Formula  Space group  System  Functional  Remark  Result  measured
AlB2-type vanadium diboride  -  -  r2SCAN+D3  -  lattice constant a 2.973 Å; lattice constant c 2.994 Å  a = 3.006, c = 3.056 Å
PtMo  Pmma  -  BEEF-vdW  -  formation energy -0.29 eV per atom  -
KH  Fm-3m  -  r2SCANh  -  computed least direct gap 4.51 eV  -
2MC-Sb5O7I  -  on the r2SCAN+rVV10 structure  r2SCANh  -  computed band gap 3.60 eV  optical gap = 3.3 eV (2MC, single crystal, 298 K, optical absorption edge)
marokite (Mn2CaO4)  -  -  DFT-r2SCAN  -  lattice constant a 3.164 Å; lattice constant b 9.946 Å; lattice constant c 9.672 Å  a = 3.147, b = 9.953, c = 9.672 Å (20 K, diffraction, on the paper's own axes)
rock-salt TaC  Fm-3m  -  DFT-HSE06  -  volume 11.0 Å³ per atom  volume = 11.04 Å³/atom (diffraction)
lithium trihydrogen selenite  Pc  -  LAK  -  formation energy -1.13 eV per atom  formation enthalpy = -1371.7 kJ/mol (single crystal, 298.15 K, solution calorimetry)
calcite-type vanadium borate  R-3c  -  r2SCAN0  -  spin moment of V 1.61 μB  -
KBiSe2  R-3m  on the r2SCAN+rVV10 structure  LC-ωPBE  -  computed least direct gap 6.20 eV  KBiSe2 (alloy, Fm-3m): band gap = 0.84 eV (diffuse reflectance)
zircon-type ytterbium orthovanadate  -  -  PET-OMat, harmonic, on a structure that the potential relaxed and DFT didn't  without LO-TO splitting  highest zone-center phonon 879 cm⁻¹  highest zone-centre phonon = 901 cm⁻¹ (Raman)
lanthanum oxytelluride  I4/mmm  on the r2SCAN structure  QSGW with the vertex  -  computed least direct gap 3.77 eV  -
cubic yttria  -  on the r2SCAN structure  evGW0  -  computed band gap 6.44 eV  band gap = 5.6 eV (approximate)
Mn7SiO12  I41/acd  -  r2SCAN+rVV10  -  isotropic shear modulus 71.4 GPa; isotropic Young's modulus 191 GPa; isotropic Poisson's ratio 0.336; elastic constant C11 284 GPa; elastic constant C12 139 GPa; elastic constant C13 145 GPa  -
lacunar spinel GaV4Se8  F-43m  -  MS2  -  lattice constant a 10.155 Å  a = 10.135 Å (diffraction)
KSbSe2  P-1  -  DFT-PBEsol  -  volume 30.0 Å³ per atom  volume = 30.48 Å³/atom (diffraction)
SZO  Pnma  -  SCAN  -  lattice constant a 5.834 Å; lattice constant b 8.191 Å; lattice constant c 5.784 Å  a = 4.1 Å (perovskite, on the paper's own axes)